Computed values

Compound	Symmetry	System	Theory	Cell volume per atom [Å³/atom]	experiment
GaSn₂O₆B	Pc	-	r2SCAN+rVV10	11.5	-
Fe₃SiC	Cmcm	-	DFT (PBEsol)	9.8	-
sodium lithium fluoride (Na₄LiF₅)	P3m1	-	r2SCAN+U	11.9	-
Si₂CO₆	R3̄	-	r2SCAN+rVV10	14.6	-
Sr2LaAlO5	P21/c	-	r2SCAN meta-GGA	15.2	-
RhSiSe3Cl	Cmc21	-	r2SCAN+rVV10	23.7	-
AlGdO₃ perovskite	-	-	r2SCAN meta-GGA	10.4	volume 10.38 Å³/atom (295 K, diffraction)
beta-BeO	-	no spin	r2SCAN meta-GGA	7.1	BeO (P42/mnm): volume 6.97 Å³/atom (diffraction)
strontium yttrium hafnium nitride (SrY₃HfN₅)	P4/nmm	-	r2SCAN meta-GGA	15.7	-
Nd₂Tb₄O₁₀	P2/m	-	r2SCAN meta-GGA	14.1	-
yttrium zirconium oxide (Y₂Zr₂O₇)	P1	-	r2SCAN meta-GGA	13.1	-
TlCd₅O₇H₆F₅	P1	-	r2SCAN+rVV10	11.3	-
FeScGeSe5	Cmc21	-	r2SCAN+rVV10	25.0	-
ScAlTiO5	Pnma	-	r2SCAN meta-GGA	11.3	-
barium technetium oxide (Ba₂TcO₄)	I4/mmm	-	HSE06 hybrid DFT	15.4	-
Cs-Au-Cd-Bi compound Cs₂Au₂CdBi₂	Ibam	-	r2SCAN meta-GGA	42.2	-